{"compound": "Sn2ZrBa3O9", "space_group": "Cmmm", "method": "MACE-MPA-0+D3(BJ) (machine-learned potential)", "remark": "without LO-TO splitting", "highest zone-center phonon [cm⁻¹]": 708}
{"compound": "MoWO6", "space_group": "P4mm", "system": "external pressure of 1.5 GPa", "method": "MACE-MPA-0 (machine-learned potential)", "remark": "without LO-TO splitting", "highest zone-center phonon [cm⁻¹]": 974}
{"compound": "ZnCdSeTe", "space_group": "P3m1", "system": "ε_[11-20] = +2.4%, uniaxial", "method": "PET-OMAD-S (machine-learned potential)", "remark": "without LO-TO splitting", "highest zone-center phonon [cm⁻¹]": 182}
{"compound": "Si2GeSn", "space_group": "P3m1", "method": "r2SCAN meta-GGA", "remark": "without LO-TO splitting", "highest zone-center phonon [cm⁻¹]": 385}
{"compound": "anti-CdCl2-type dicesium oxide", "system": "(0001) plane strained biaxially by -0.75%", "method": "PET-MAD-S 1.6 (machine-learned potential)", "remark": "doubtful: it relaxed to a cell whose proportions differ from the given one's by over 8%; without LO-TO splitting", "highest zone-center phonon [cm⁻¹]": 267}
{"compound": "2H-indium monoarsenide", "method": "DFT (PBE)", "remark": "without LO-TO splitting", "highest zone-center phonon [cm⁻¹]": 203, "measured": "InAs (P63mc): highest zone-centre phonon 217.2 cm⁻¹ (nanostructure, 78 K, Raman scattering)"}
{"compound": "SnHfO4", "space_group": "Cmmm", "system": "ε_[100] = +1.2%, uniaxial", "method": "PET-OMAD-S (machine-learned potential)", "remark": "without LO-TO splitting", "highest zone-center phonon [cm⁻¹]": 738}
{"compound": "ZrTaC", "space_group": "P3m1", "method": "MACE-MPA-0 (machine-learned potential)", "remark": "without LO-TO splitting", "highest zone-center phonon [cm⁻¹]": 437}
{"compound": "WNbTe4", "system": "two-dimensional structure", "method": "PET-OMat-S (machine-learned potential)", "remark": "without LO-TO splitting", "highest zone-center phonon [cm⁻¹]": 257}
{"compound": "PtNiSi2", "space_group": "P4mm", "method": "DFT (PBEsol)", "remark": "without LO-TO splitting", "highest zone-center phonon [cm⁻¹]": 414}
{"compound": "Zr3Sn3N8", "space_group": "P-6", "method": "DFT (PBE)", "remark": "without LO-TO splitting", "highest zone-center phonon [cm⁻¹]": 757}
{"compound": "zinc tin trioxide", "space_group": "R32", "method": "rigid-ion Morse (force field)", "remark": "without LO-TO splitting", "highest zone-center phonon [cm⁻¹]": 771}
{"compound": "beta-gallium monosulfide", "system": "(0001) plane strained biaxially by +4.5%", "method": "PBE+D3", "remark": "without LO-TO splitting", "highest zone-center phonon [cm⁻¹]": 333, "measured": "unstrained GaS (β, P63/mmc): highest zone-centre phonon 357.6 cm⁻¹ (298 K, A1g mode, Raman)"}
{"compound": "Ag2ZnSnS4", "space_group": "I-42m", "method": "DFT (PBE)", "remark": "without LO-TO splitting", "highest zone-center phonon [cm⁻¹]": 315}
{"compound": "cuprite-structure disilver oxide", "method": "r2SCAN meta-GGA", "remark": "without LO-TO splitting", "highest zone-center phonon [cm⁻¹]": 549, "measured": "highest zone-centre phonon 540 cm⁻¹ (powder, 300 K, far-infrared absorption)"}
{"compound": "WO2", "system": "sheet", "method": "revPBE", "remark": "without LO-TO splitting", "highest zone-center phonon [cm⁻¹]": 693}
{"compound": "1T-titanium(IV) selenide", "system": "+2% biaxial strain in (0001), no Poisson relaxation", "method": "rev-vdW-DF2", "remark": "without LO-TO splitting", "highest zone-center phonon [cm⁻¹]": 282}
{"compound": "Zn3Hg2CdSe6", "space_group": "Cm", "method": "Stillinger-Weber (force field)", "remark": "without LO-TO splitting", "highest zone-center phonon [cm⁻¹]": 322}
{"compound": "LaAlS3", "space_group": "I-4m2", "method": "PBE+D3(BJ)", "remark": "without LO-TO splitting", "highest zone-center phonon [cm⁻¹]": 416}
{"compound": "WO3", "space_group": "Pm-3m", "system": "-1.2% uniaxial strain along [111]", "method": "MACE-MPA-0 (machine-learned potential)", "remark": "without LO-TO splitting", "highest zone-center phonon [cm⁻¹]": 587}
{"compound": "Ge3Si5", "space_group": "Cm", "method": "GFN1-xTB (tight binding)", "remark": "without LO-TO splitting", "highest zone-center phonon [cm⁻¹]": 440}
{"compound": "Zn3Cd3Se2Te4", "space_group": "P3m1", "method": "PET-MAD-S 1.6 (machine-learned potential)", "remark": "without LO-TO splitting", "highest zone-center phonon [cm⁻¹]": 220}
{"compound": "InAg2Mg", "space_group": "Fm-3m", "method": "DFT (PBE)", "remark": "without LO-TO splitting", "highest zone-center phonon [cm⁻¹]": 188}
{"compound": "cubic lead(II) titanate", "method": "DFT (PBE)", "remark": "without LO-TO splitting", "highest zone-center phonon [cm⁻¹]": 462, "measured": "PbTiO3 (tetragonal, P4mm): highest zone-centre phonon 794 cm⁻¹ (single crystal, A1(LO3) mode, Raman)"}
{"compound": "Au2Sc", "space_group": "I4/mmm", "method": "PET-OMat-S (machine-learned potential)", "remark": "without LO-TO splitting", "highest zone-center phonon [cm⁻¹]": 207}
{"compound": "In2Sn3O6", "space_group": "I4/mmm", "method": "DFT (PBEsol)", "remark": "without LO-TO splitting", "highest zone-center phonon [cm⁻¹]": 582}
{"compound": "YLaN2", "space_group": "P4/mmm", "method": "DFT-LDA", "remark": "doubtful: differences from other cells or methods may come from unequal k-meshes, smearings or other settings; without LO-TO splitting", "highest zone-center phonon [cm⁻¹]": 392}
{"compound": "Ge3Si", "space_group": "C2/m", "system": "ε_[001] = +2%, uniaxial", "method": "r2SCAN meta-GGA", "remark": "without LO-TO splitting", "highest zone-center phonon [cm⁻¹]": 463}
{"compound": "tetragonal germanium(IV) oxide", "system": "external pressure of 3 GPa", "method": "DFT (PBEsol)", "remark": "without LO-TO splitting", "highest zone-center phonon [cm⁻¹]": 834, "measured": "GeO2 (rutile, P42/mnm) at ambient pressure: highest zone-centre phonon 870 cm⁻¹ (single crystal, B2g, Raman)"}
{"compound": "InAlAsBi", "space_group": "Pmm2", "method": "DFT (PBE)", "remark": "without LO-TO splitting", "highest zone-center phonon [cm⁻¹]": 299}
{"compound": "K4Cl3Br", "space_group": "R-3m", "method": "PBE+D3", "remark": "without LO-TO splitting", "highest zone-center phonon [cm⁻¹]": 182}
{"compound": "alpha-lithium aluminium oxide", "method": "rigid-ion Morse (force field)", "remark": "without LO-TO splitting", "highest zone-center phonon [cm⁻¹]": 849}